DFT results

Calculations on LaMgNi$_2$P$_2$ (P$\bar{3}$m1) with DFT (LDA) yield a cell volume per atom of 15 A^3/atom.

With evGW@r2SCAN, we obtain for BGaP$_2$ (R3m) (+2% isotropic strain within the (0001) plane) a computed direct band gap of 2.061 eV.

Calculations on Zr2AgGa (Fm-3m) with DFT (r2SCAN) yield an enthalpy of formation of -0.3 eV per atom.

Calculations on L10 NiFe (P4/mmm) (+0.5% biaxial strain in the (110) plane) with DFT-PBEsol yield a mean density of states in a window of roughly ±0.2 eV centred on E$_F$ of 0.632 states/eV per atom, a spin polarization near E$_F$ of -31.50 %, a largest single-site spin moment (m$_{max}$) of 2.599 μB, a strain energy E$_s$ of 0.425 meV per atom and an average in-plane stress (tensile positive) of 1.170 GPa. Measurements on unstrained NiFe (alloy, Fm-3m) find an ordered moment of 2.6 μB (for Fe, neutron diffuse scattering).

With DFT (r2SCAN), we obtain for N$_2$ScTi$_2$ (Immm) a λ$_e$-ph of 0.549 and a mean free path of electrons at 300 K of 5.478 nm.

With AM05, we obtain for Ca$_3$Se$_4$Sn (P4/mmm) (-1.6% isotropic strain within the (001) plane) a strain energy E$_s$ of 5.993 meV per atom and an average in-plane stress (tensile positive) of -2.393 GPa.

Calculations on Cd$_3$MgS$_2$Te$_2$ (Fmm2) with PET-MAD-S 1.6 (machine-learned potential) yield a K$_0$ of 46 GPa.

Calculations on CdH$_5$KNa$_2$ (Immm) with TASK yield a computed band gap of 2.5 eV.

With hybrid DFT (HSE06), we obtain for Ga2CO (I-42d) a ρ of 5.716 g/cm³, a mean NN distance of 1.969 angstrom, a unit-cell edge length a of 4.551 angstrom, a lattice parameter c of 9.394 angstrom and a mean Ga-site bond distance (CN = 4) of 1.993 angstrom.

With hybrid DFT (HSE06), we obtain for Al$_2$PSb (R3m) (uniaxial strain ε = +0.75% along [0001]) a computed band gap of 1.0 eV.

Calculations on zinc-blende ZnSe with hybrid DFT (HSE06) yield a computed band gap of 2.4 eV. When ZnSe (F-43m) is measured, the band gap is 2.6 eV (300 K).

With DFT (LDA), we obtain for Ca$_2$CuGaRh (Imm2) an enthalpy of formation of -0.5 eV per atom.

With DFT-PBEsol, we obtain for GaSe$_2$Y$_3$ (C2/m) a mean density of states in a window of roughly ±0.4 eV centred on E$_F$ of 0.276 states/eV per atom.

Calculations on Pd$_2$Si$_3$ (P6$_3$/mmc) with r2SCAN+rVV10 yield a cell volume per atom of 16 A^3/atom.

Calculations on AlB$_2$ (aluminum diboride) (P6/mmm) with r2SCAN+D3(BJ) yield a c-axis resistivity–mean free path product of 6.782 10⁻¹⁶ Ω m².

Calculations on InAl2NAs2 (Imm2) with DFT (r2SCAN) yield a computed direct band gap of 0.502 eV.

With PBEsol+SOC, we obtain for InCu4Dy (F-43m) a mean density of states in a window of roughly ±0.2 eV centred on E$_F$ of 1.315 states/eV per atom.

Calculations on CuLaRhY (Amm2) with HISS yield a computed band gap of 0.0 eV.

Calculations on CoNiPd$_{10}$ (I4/mmm) with PET-OMat-S (machine-learned potential) (remark: without LO-TO splitting) yield a maximum zone-center phonon frequency (no LO-TO splitting) of 231 1/cm.

With DFT (r2SCAN), we obtain for AgAl$_4$LaS$_8$ (R3m) (remark: without LO-TO splitting) a maximum zone-center phonon frequency (no LO-TO splitting) of 461 1/cm.

With rMGGAC, we obtain for MgO$_4$Zn$_3$ (R3m) a computed band gap of 1.6 eV. In experiments on Mg0.25Zn0.75O (alloy, wurtzite, P63mc), the band gap is 3.8 eV (film, 300 K, optical absorption).

Calculations on Cu$_3$Nb$_4$ (P6/mmm) with PET-MAD-S 1.6 (machine-learned potential) yield a K$_0$ of 170 GPa.

With AM05, we obtain for zinc-blende indium(III) nitride (+1.6% isotropic strain within the (001) plane) a strain energy E$_s$ of 3.190 meV per atom and an average in-plane stress (tensile positive) of 1.934 GPa.

With DFT-PBEsol, we obtain for Cr$_5$Ti (C2/m) (remark: without LO-TO splitting) a maximum zone-center phonon frequency (no LO-TO splitting) of 361 1/cm.